| formula | space group | method | remark | result | experiment |
|---|---|---|---|---|---|
| BaNaNbO6Ti | R3m | HSE06 hybrid DFT | - | computed Eg (direct) 3.83 eV; computed electronic band gap Eg with SOC included 3.81 eV; volumetric mass density 5.23 g/cc; ΔE vs. competing phases 22 meV atom⁻¹ | - |
| SrAs | P-62m | r2SCAN meta-GGA | - | computed Eg (direct) 1.11 eV | - |
| trigonal magnesium antimonide | - | HSE06 hybrid DFT | - | computed Eg (direct) 1.77 eV | - |
| MoS3SeW | P3m1 | HSE06 hybrid DFT | - | computed Eg (direct) 1.06 eV | - |
| Be4P2Se3Si3 | P-4m2 | HSE06 hybrid DFT | - | computed Eg (direct) 1.53 eV; computed electronic band gap Eg with SOC included 1.49 eV | - |
| CF7N | R3m | HSE06+D3 | - | computed Eg (direct) 9.31 eV; volumetric mass density 1.73 g/cc; ΔE vs. competing phases 4 meV atom⁻¹ | - |
| GaInSSe | P63mc | HSE06+D3 | - | computed Eg (direct) 1.73 eV; computed electronic band gap Eg with SOC included 1.72 eV; volumetric mass density 5.01 g/cc; ΔE vs. competing phases 43 meV atom⁻¹ | - |
| LiNbRhTl | F-43m | r2SCAN meta-GGA | - | computed Eg (direct) 1.13 eV; computed electronic band gap Eg with SOC included 0.84 eV | - |
| O12Tm2W3 | Pba2 | r2SCANh | 4f levels left out | computed Eg (direct) 5.56 eV | - |
| orthorhombic magnesium germanium nitride | - | HSE06 hybrid DFT | - | computed Eg (direct) 4.11 eV; computed electronic band gap Eg with SOC included 4.11 eV | MgGeN2 (Pna21): band gap 4.28 eV (film, optical transmittance) |
| B4K6Nb3O24Ta3 | P-62m | HSE06 hybrid DFT | - | computed Eg (direct) 3.83 eV; computed electronic band gap Eg with SOC included 3.82 eV | - |
| sodium perrhenate | Cmcm | r2SCANh | - | computed Eg (direct) 5.77 eV; volumetric mass density 4.66 g/cc; ΔE vs. competing phases 12 meV atom⁻¹ | NaReO4 (I41/a): density 5.39 g/cm³ (298 K) |